Calculated properties

cubic Cu2Nb (#227), neutral missing Nb atom, supercell of 24 atoms, under copper-rich conditions by PBEsol → formation energy 2.05 eV
SnCuO2 (Cm), sheet, 2 layers by PBE+rVV10L → work function 4.41 eV
trigonal GaInSe2 (#164), two-dimensional crystal, 3L by HSE06@PBE → calculated band gap 1.43 eV
rhombohedral Zn3MgO4 (#160), (11-20) facet, 6.4 Å thick layer by HSEsol → calculated band gap 3.28 eV; vs experiment: Zn3MgO4 (alloy, P63mc): band gap = 3.83 eV (film, optical absorption)
monoclinic CdPbSTe (#8) by PBE → lattice constant a 7.404 Å, lattice constant b 4.272 Å, lattice constant c 7.424 Å, density 7.189 g/cm³, mean distance to the nearest neighbour 2.932 Å, mean distance from S to its 6 nearest neighbours 2.929 Å
ZrMoS4 (P-6m2), Nb substituting for Mo, 11.1% Nb by GFN1-xTB (tight binding) (remark: doubtful: it relaxed to a cell whose proportions differ from the given one's by over 8%) → density of states within about 0.4 eV of the Fermi level 0.348 states/eV per atom
orthorhombic TiVO4 (#65), (100) facet, 13.0 Å thick layer by PBE → density of states within about 0.2 eV of the Fermi level 0.267 states/eV per atom, spin polarisation near the Fermi level 99.01 %, largest spin moment on one atom 0.975 μB
Si3Ge3N8 (R3), neutral N vacancy (next to 2 Ge and 1 Si), 28-atom cell, from the pure elements by PBEsol → formation energy 3.41 eV
triclinic Al3Ga3As2Sb4 (#1), Sb-site Sn (site 2 of 4), sublattice concentration 1/8 by LDA (remark: doubtful: it includes the strain energy of another functional's geometry) → substitution energy 0.72 eV
hexagonal La2O3 (P-3m1), (001) surface, 18.1 Å film by HSE06 → calculated band gap 5.34 eV; vs experiment: bulk La2O3 (P-3m1): band gap = 5.7 eV
trigonal ZrHfS3Te (#156), S-site As (site 3 of 3), As doping level: 16.7% by LDA → density of states within about 0.4 eV of the Fermi level 0.327 states/eV per atom
theta-Al2O3 (#12), (100) facet, 17.4 Å thick layer by HSE06@PBE → ionization energy 8.22 eV
tetragonal ZnCdTe2 (#122), (110) facet, 6.7 Å thick layer by PBEsol → calculated band gap 1.57 eV
tetragonal AlZr2 (#140), (101) facet, 12.7 Å thick layer by LDA (remark: doubtful: it includes the strain energy of another functional's geometry) → surface energy 1.89 J/m²
HfZrSe4 (R-3m), (11-20) surface, 7.4 Å film by PBEsol (remark: doubtful) → density of states within about 0.2 eV of the Fermi level 0.261 states/eV per atom
cubic InCu2La (#225), Cu-site Pt, sublattice concentration 1/16 by PBEsol → substitution energy -0.87 eV
rhombohedral GaTe (#160), two-dimensional crystal, 2L by HSE06@PBE (remark: doubtful) → ionization energy 5.14 eV; vs experiment: GaTe (C2/m): ionisation energy = 4.95 eV
trigonal Zn4Cd2S5Se (#156), Cd-site Ag (next to 1 S and 3 Se), sublattice concentration 1/6 by PBEsol → substitution energy 1.17 eV
monoclinic Al2PAs (#5) by PBE → calculated band gap 1.26 eV
monoclinic CdZn3Mg2O6 (#8) by PBE → hole mass (harmonic mean over directions) 0.636 m_e
orthorhombic In3P2As (#44), neutral missing As atom, 30-site supercell by PBEsol → mean outward shift of the defect site's first shell of neighbours -0.292 Å, largest shift of a host atom 0.536 Å
CrB-type CaSi, (001) facet, 3.9 Å thick layer by MACE-MPA-0 (machine-learned potential) → surface energy 0.74 J/m²
orthorhombic GaIn2N2As (#44), (010) facet, 7.5 Å thick layer by PBE+D3 → density of states within about 0.2 eV of the Fermi level 0.178 states/eV per atom
MgSiO3 (C2/m), (100) surface, 6.2 Å film by rigid-ion Morse (force field) → surface energy 0.87 J/m²